Simulation summary

HSE06 predicts that magnesium cadmium zinc sulfide (MgCd₂Zn₃S₆) (space group #156) (+2% biaxial strain parallel to (112̄0)) has a mean electron effective mass of 0.20 electron masses.
PET-MAD-S 1.6 (machine-learned potential) predicts that Hf3Zr2TiAu6 (space group Cmm2) has a formation energy of -0.54 eV per atom.
PET-OMAD-S (machine-learned potential) predicts that TaRuCo2 (space group P4/mmm) has a volume of 12.5 Å³ per atom.
BEEF-vdW predicts that Li2GeCl4 (space group I4/mmm) (remark: without LO-TO splitting) has a highest zone-center phonon frequency of 435 cm⁻¹.
r2SCAN predicts that CaSb₂RuO₆ (space group #146) has a net magnetic moment of 0.20 μB per atom.
r2SCAN predicts that Zr6RuGa2 (space group P-62m) has a calculated band gap of 0.00 eV.
HSE06 predicts that PdAuIn₄ intermetallic (space group #123) has a density of states within about 0.2 eV of the Fermi level of 0.291 states/eV per atom.
MACE-MPA-0 (machine-learned potential) gives Eu2CuH6 (space group P-3m1) a formation energy of -0.45 eV per atom.
PBEsol+DMFT predicts that Na₃Ag₃Zn₂NiO₆ (space group #157) has a largest lasting moment of a d shell in the paramagnet of 1.890 μB and a largest instantaneous moment of a d shell of 1.939 μB.
HSE06+D3(BJ) predicts that C₄H₆I₂N₂Zn (space group #63) has a calculated smallest direct gap of 5.082 eV.
r²SCAN+D3(BJ) predicts that niobium telluride (NbTe₂) (space group #187) (uniaxial strain ∥ [11̄00]: -2%) has a volume of 26.4 Å³ per atom. As measured, unstrained NbTe2 (C2/m) has a volume of 26.20 Å³/atom (diffraction).
rVV10 predicts that C2H2N4O12 (space group P21/c) (+2.4% biaxial strain in the (010) plane, other dimensions held) has an energy relative to the unstrained cell of 1.049 meV/atom and a mean in-plane stress, positive in tension of 0.574 GPa.